Simulation summary

phonons alone in PBEsol, at 300 K predicts that YZrN2 (R-3m) has an electron mean free path λ (300 K) of 10.0 nm.
HSE06 with spin-orbit coupling where it matters, at 300 K predicts that Zn2TiON2 (P21) (carriers: holes) has a valence-band DOS effective mass m_d* from HSE06 of 4.03 m₀.
r²SCAN gives Cu7Ga (Fm-3m) an intermediate-to-maximum principal plasma frequency ratio of 1, a flat-surface solar absorptance of 21 %, a daylight transmittance at a film thickness of 10 nm of 40 %, a Q_LSP (−ε′/ε″) at 633 nm of 1.73, a 633 nm reflectivity of 77 % and a reflectance difference between polarizations at 633 nm of 0 points.
In the lab, AgInTe2 (I-42d) shows a thermal conductivity of 2.05 W/(m K) (polycrystal, 295 K, laser flash). Boltzmann equation in r2SCAN gives AgInTe2 (I-42d) a Wigner coherence term as a fraction of the total lattice thermal conductivity at 300 K (r2SCAN, Boltzmann transport) of 4.57 %, a ratio of maximum to minimum directional lattice thermal conductivity at 300 K from the Boltzmann transport equation with the r2SCAN functional of 1.11, a r2SCAN BTE phonon thermal conductivity κ_ph in the direction of poorest heat conduction at 300 K of 1.80 W/m-K, a mean ratio of phonon line width to phonon frequency at 300 K (DFT-BTE, r2SCAN) of 5.25 % and a Tr(κ_L)/3 (r2SCAN, T = 300 K) of 1.87 W/m-K.
r²SCAN gives ordered LiIn₀.₅Al₀.₅Te₂ (I4̄) a shear modulus G of 13 GPa and an elastic modulus of 34 GPa.
r²SCAN predicts that a corundum-type divanadium trioxide(0001) slab has a surface energy per unit area of 1.6 J m-2.
r²SCAN predicts that ScAsO₃ (Pnma) has a D_calc of 4.68 g/cm3, a decomposition energy ΔE_d (compound minus competing phases) of 80 meV per atom and a cohesive energy (E_coh) of 5.57 eV atom⁻¹.
HSE06 predicts that Ca2Mn3O8 (C2/m) (temperature: 300) has a Γ_4ph/Γ_total of heat-carrying modes (300 K, BTE, HSE06) of 2.6 % and a phonon mean free path at 50% cumulative lattice thermal conductivity at 300 K (BTE, HSE06) of 60.0 nm.
r²SCAN predicts that Rb₂SnAs₂ (Ibam) has a largest eigenvalue of κ_lat (r2SCAN, phonon BTE, T = 300 K) of 1.26 W/m-K.
As measured, SrZr0.2Ti0.8O3 (alloy, Pm-3m) has a band gap of 3.19 eV (nanostructure, UV-visible absorption onset). HSE06 gives ordered SrZr₀.₂Ti₀.₈O₃ (R3̄m) a calculated energy band gap of 3.5 eV.
r²SCAN predicts that the (11-20) surface of Fe2Zn (P-3m1) has a surface energy per unit area of 1.9 J m-2.
Boltzmann equation in r2SCAN+rVV10, with Ga's mass set to 27 gives Ga₂BiP (I4̄2d) (temperature: 300, mass of: Ga, mass: 27.0) an off-diagonal share of the phonon thermal conductivity at 300 K from r2SCAN Boltzmann transport with one atomic species assigned a different mass of 0.56 %, a Γ_4ph/Γ_total of heat-carrying phonons at 300 K (r2SCAN, BTE, mass of one element changed) of 10.2 %, a mean free path Λ_50 at which the normalized cumulative κ_lat reaches 0.5 (r²SCAN BTE, one element's mass modified, T = 300 K) of 705.1 nm, a BTE-calculated LTC along the a axis at 300 K using r2SCAN with one element assigned a different mass of 19.60 W/m-K, a b-axis lattice thermal conductivity at 300 K (BTE, r2SCAN) with the atomic mass of one element changed of 19.60 W/m-K and a r²SCAN Boltzmann transport lattice thermal conductivity κ_lat along c at 300 K with an artificial mass for one element of 16.38 W/m-K.